Simulation summary

lanthanum yttrium oxide (LaYO₃) [P-3m1]
functional: LDA
cell parameter a: 3.762 Å
lattice constant c: 11.60 Å
mass density: 6.442 g cm⁻³
avg. NN distance r_NN: 2.320 Å
shortest O–X distance (X in the first shell): 2.237 Å
maximum first-shell bond length around oxygen: 2.862 Å

hafnium silicon selenide (HfSiSe) [P4/nmm], +2% biaxial strain in the (001) plane
functional: PBEsol
cell volume per atom: 18.0 Å³ per atom
measured: unstrained HfSiSe (P4/nmm): volume = 18.27 Å³/atom (diffraction)

VPtTe₄ [P2/m]
functional: LDA
net magnetic moment μ: 0.25 Bohr magnetons per atom

Sn₃Si₂GeO₁₂ [P1]
functional: PBE+D3
theoretical E_gap: 2.49 eV

InAlPAs [Pmm2], +0.5% uniaxial strain along [001]
functional: AM05
theoretical direct band gap: 1.064 eV

HfSnS₂Se₂ [Pm], at 4 GPa
functional: LDA
theoretical E_gap: 0.00 eV

TiWN [P31m], +2.4% biaxial strain in the (0001) plane
functional: r2SCAN
density of states within about 0.2 eV of the Fermi energy: 0.441 states/eV per atom

BaCuF₄ [Cmc2₁]
functional: RPBE
density of states within about 0.4 eV of the Fermi energy: 0.334 states/eV per atom

Mg3Sb2 [P-3m1], -2.25% biaxial strain in the (0001) plane
functional: r2SCAN
lattice strain Δd/d_0 of the (0001) planes: 1.119 %

CuAl3 [C2/m]
functional: r2SCAN
density of states within about 0.2 eV of the Fermi energy: 0.333 states/eV per atom
Fermi velocity averaged over the Fermi surface: 11.44 10⁵ m/s
G_VRH: 45.67 GPa
Hill-averaged Young's modulus: 119.7 GPa
ν_H: 0.310
aggregate compressional wave velocity V_P: 6.372 km/s

rock-salt HfN [Fm-3m]
functional: PBE
mass density: 13.71 g cm⁻³
cell parameter a: 4.535 Å
avg. NN distance at the Hf site (6 neighbors): 2.267 Å
measured: density = 14 g/cm³ (theoretical density), a = 4.518 Å (fcc)

Th₂Cu [I4/mcm], on the lattice of Th2Au
functional: PBEsol
lowest ω_opt(Γ) (< 0 if imaginary): 14.48 1/cm

rock-salt PbTe [Fm-3m], +0.75% uniaxial strain along [111]
functional: PBE
ΔE vs. the undeformed cell: 0.231 meV atom⁻¹
uniaxial stress σ (positive in tension): 0.285 GPa

VMo₃N₄ [P-3m1], +2% biaxial strain in the (0001) plane
functional: PBEsol
theoretical E_gap: 0.00 eV

cubic Mo₄GaSe₈
functional: PBE
net magnetic moment μ: 0.07 Bohr magnetons per atom

ordered AlAs₀.₂₅Sb₀.₇₅ [Amm2]
functional: PBEsol
CBM effective mass: 0.11 m_e

tetragonal LaC2 [I4/mmm], -0.8% uniaxial strain along [001]
functional: PBEsol
cell parameter a: 3.892 Å
lattice constant c: 6.477 Å
mass density: 5.515 g cm⁻³
avg. NN distance r_NN: 1.726 Å
shortest C–X distance (X in the first shell): 1.294 Å
maximum first-shell bond length around carbon: 1.294 Å
measured: unstrained LaC2 (body-centred tetragonal, I4/mmm): a = 3.94, c = 6.572 Å; unstrained LaC2 (α, tetragonal, I4/mmm): density = 5.35 g/cm³ (X-ray)

GeSiCSn [P3m1], +2.4% uniaxial strain along [0001]
functional: MACE-MPA-0 (machine-learned potential)
ΔE vs. the undeformed cell: 4.303 meV atom⁻¹
uniaxial stress σ (positive in tension): 2.937 GPa

yttrium orthoaluminate (YAlO₃) [R-3c], at 2.5 GPa
functional: PBEsol
cell parameter a: 5.237 Å
lattice constant c: 12.54 Å
mass density: 5.483 g cm⁻³
avg. NN distance r_NN: 1.948 Å
measured: YAlO3 (orthorhombic, Pnma): density = 5.35 g/cm³ (single crystal, undoped)

PtPd₂NiSi₄ [Pm], +2% biaxial strain in the (001) plane
functional: PBE
density of states within about 0.2 eV of the Fermi energy: 0.273 states/eV per atom
ΔE vs. the undeformed cell: 7.217 meV atom⁻¹
direction-averaged in-plane stress σ_ip (positive for tension): 4.156 GPa

In₄TeSe₂S, isolated sheet
functional: WC
remark: doubtful
CBM depth below vacuum: 4.35 eV

half-Heusler TaFeSb
functional: PBEsol
bulk modulus K: 192 GPa

Ir₆MoSi₆ [P6/mmm]
functional: revPBE
remark: doubtful: it includes the strain energy of another functional's geometry
ΔE_f: -0.25 eV/atom

TaSi₃C₄ [P3m1]
functional: SevenNet-0 (machine-learned potential)
cell volume per atom: 11.3 Å³ per atom